DFT results

NbRh3 in Pm-3m, at 7.5 GPa | PBEsol | lattice parameter along the a axis: 3.814 angstrom | calculated density: 12.02 g cm⁻³ | average distance from each atom to its closest neighbor: 2.697 angstrom | mean Rh-site bond distance (CN = 12): 2.697 angstrom [experimental value: NbRh3 (Pm-3m) at ambient pressure: a = 3.857 Å (diffraction)]
orthorhombic MgZn6O7 in Imm2, No. 44, +3% biaxial strain in the (001) plane | PBE | lattice parameter along the a axis: 3.374 angstrom | length of lattice vector b: 23.58 angstrom | lattice constant c: 4.400 angstrom | calculated density: 5.015 g cm⁻³ | average distance from each atom to its closest neighbor: 2.009 angstrom | minimum distance from Mg to its nearest neighbors: 1.993 angstrom
TiVN2 in Pmm2 | r2SCAN | lattice parameter along the a axis: 2.663 angstrom | length of lattice vector b: 2.817 angstrom | lattice constant c: 4.877 angstrom | calculated density: 5.757 g cm⁻³ | average distance from each atom to its closest neighbor: 2.082 angstrom | minimum distance from V to its nearest neighbors: 2.061 angstrom
monoclinic Ag2CuSn in P21/m, No. 11, -2.4% biaxial strain in the (001) plane | PBE | lattice parameter along the a axis: 4.847 angstrom | length of lattice vector b: 4.549 angstrom | lattice constant c: 6.450 angstrom | calculated density: 9.295 g cm⁻³ | average distance from each atom to its closest neighbor: 2.769 angstrom | minimum distance from Sn to its nearest neighbors: 2.709 angstrom
orthorhombic Nb3W2Mo2 in Fmm2, No. 42, +0.75% biaxial strain in the (001) plane | r2SCAN | lattice parameter along the a axis: 3.227 angstrom | length of lattice vector b: 4.574 angstrom | lattice constant c: 31.81 angstrom | calculated density: 11.86 g cm⁻³ | average distance from each atom to its closest neighbor: 2.743 angstrom | minimum distance from Nb to its nearest neighbors: 2.772 angstrom
rhombohedral TaNbMo3 in R3m, No. 160, +3.6% uniaxial strain along [1-100] | PBE | lattice parameter along the a axis: 4.650 angstrom | lattice constant c: 13.82 angstrom | calculated density: 11.07 g cm⁻³ | average distance from each atom to its closest neighbor: 2.729 angstrom | minimum distance from Ta to its nearest neighbors: 2.766 angstrom | largest Ta–ligand distance in the first coordination shell: 3.247 angstrom
rhombohedral Ga8P7As in R3, No. 146, +1% biaxial strain in the (0001) plane | PBEsol | lattice parameter along the a axis: 9.547 angstrom | lattice constant c: 11.50 angstrom | calculated density: 4.661 g cm⁻³ | average distance from each atom to its closest neighbor: 2.342 angstrom | minimum distance from P to its nearest neighbors: 2.326 angstrom | largest P–ligand distance in the first coordination shell: 2.431 angstrom
Al4NPAs2 in P-42m, at 2 GPa | PBEsol | lattice parameter along the a axis: 5.238 angstrom | lattice constant c: 5.256 angstrom | calculated density: 3.487 g cm⁻³ | average distance from each atom to its closest neighbor: 2.133 angstrom | average distance from the Al site to the atoms in its nearest-neighbour shell: 1.983 angstrom
orthorhombic SrHgPBr in Pmm2, No. 25, +1% uniaxial strain along [010] | PBE+D3(BJ) | lattice parameter along the a axis: 4.524 angstrom | length of lattice vector b: 5.976 angstrom | lattice constant c: 4.369 angstrom | calculated density: 5.610 g cm⁻³ | average distance from each atom to its closest neighbor: 2.767 angstrom | minimum distance from Br to its nearest neighbors: 3.113 angstrom
orthorhombic Hf2ZrTi2N5 in Imm2, No. 44 | PBE | lattice parameter along the a axis: 3.152 angstrom | length of lattice vector b: 4.461 angstrom | lattice constant c: 15.74 angstrom | calculated density: 9.211 g cm⁻³ | average distance from each atom to its closest neighbor: 2.211 angstrom
hexagonal Zr3Fe4Sb2 in P-62m, No. 189 | PBEsol | lattice parameter along the a axis: 6.561 angstrom | lattice constant c: 3.937 angstrom | calculated density: 8.377 g cm⁻³ | average distance from each atom to its closest neighbor: 2.482 angstrom | minimum distance from Fe to its nearest neighbors: 2.417 angstrom | largest Fe–ligand distance in the first coordination shell: 2.896 angstrom
trigonal W2MoS6 in P3m1, No. 156, -1.5% biaxial strain in the (0001) plane | r2SCAN+D3(BJ) | lattice parameter along the a axis: 3.122 angstrom | lattice constant c: 18.69 angstrom | calculated density: 6.903 g cm⁻³ | average distance from each atom to its closest neighbor: 2.393 angstrom | minimum distance from S to its nearest neighbors: 2.389 angstrom | largest S–ligand distance in the first coordination shell: 2.395 angstrom
tetragonal ScGe2NbO8 in I-4, No. 82 | PBEsol | lattice parameter along the a axis: 4.793 angstrom | lattice constant c: 10.41 angstrom | calculated density: 5.710 g cm⁻³ | average distance from each atom to its closest neighbor: 1.830 angstrom | minimum distance from Nb to its nearest neighbors: 2.024 angstrom | largest Nb–ligand distance in the first coordination shell: 2.198 angstrom
monoclinic Al2TaNbO8 in Cm, No. 8, -1% biaxial strain in the (001) plane | PBE | lattice parameter along the a axis: 16.02 angstrom | length of lattice vector b: 3.577 angstrom | lattice constant c: 5.097 angstrom | calculated density: 5.183 g cm⁻³ | average distance from each atom to its closest neighbor: 1.841 angstrom | minimum distance from Al to its nearest neighbors: 1.801 angstrom
WMoS4, nanosheet | LDA | lattice parameter along the a axis: 3.127 angstrom | length of lattice vector b: 5.417 angstrom | average distance from each atom to its closest neighbor: 2.385 angstrom | vertical distance between the top and bottom atoms: 3.119 angstrom | minimum distance from S to its nearest neighbors: 2.383 angstrom | largest S–ligand distance in the first coordination shell: 2.388 angstrom
orthorhombic vanadium(II) selenide in Cmcm, No. 63 | PBEsol | lattice parameter along the a axis: 3.785 angstrom | length of lattice vector b: 5.972 angstrom | lattice constant c: 5.942 angstrom | calculated density: 6.424 g cm⁻³ | average distance from each atom to its closest neighbor: 2.556 angstrom